Computed values

formula	space group	case	measured	theory	remark	result
ordered Sc0.5Ga0.5N	P4/mmm, tetragonal	-	-	DFT-PBE	-	lowest optical phonon at the zone centre (negative if imaginary) 70.45 cm⁻¹
HfGe2TiO8	C2/m, monoclinic	(010) plane strained biaxially by +2%	-	PET-OMat-S (machine-learned potential)	-	energy relative to the unstrained cell 8.608 meV/atom; mean in-plane stress, positive in tension 6.155 GPa
Sn2HfTiO6	Amm2, orthorhombic	-	-	revPBE	-	hole mass (harmonic mean over directions) 0.502 m_e
Co2TiRuSi8	Pmm2, orthorhombic	-	-	DFT-PBE	-	density of states within about 0.4 eV of the Fermi level 0.306 states/eV per atom
Au3PdSb	P2/m, monoclinic	-	-	DFT-PBEsol	-	mean distance from the Pd site to its 11 nearest neighbours 2.936 Å
Cu	-	-	volume = 11.60 Å³/atom (diffraction)	DFT-PBEsol	-	volume 11.4 Å³/atom
Al3PAsSb	P3m1, trigonal	sheared by +2.25% between the [0001] and [11-20] axes	-	PET-OMAD-S (machine-learned potential)	-	energy relative to the unstrained cell 1.130 meV/atom; shear stress 0.669 GPa
In2Ga3YN6	P3m1, trigonal	(0001) plane strained biaxially by +0.75%	-	PET-MAD-S 1.6+D3(BJ) (machine-learned potential)	-	energy relative to the unstrained cell 1.296 meV/atom; mean in-plane stress, positive in tension 1.985 GPa
Ti3MoRuCo	P4mm, tetragonal	-	-	DFT (LDA)	-	magnetic moment 0.00 μB/atom
Sb2TaNbS8	-	two-dimensional crystal, -1% equibiaxial in-plane strain	-	PET-OMAD-S (machine-learned potential)	without LO-TO splitting	highest zone-center phonon 342 cm-1
RbK2VF7	P4/mbm, tetragonal	-	-	DFT-r2SCAN	-	largest spin moment on one atom 0.960 μB
SrMg2Bi2	P-3m1, trigonal	-	-	PET-MAD-S 1.6 (machine-learned potential)	-	bulk modulus 34 GPa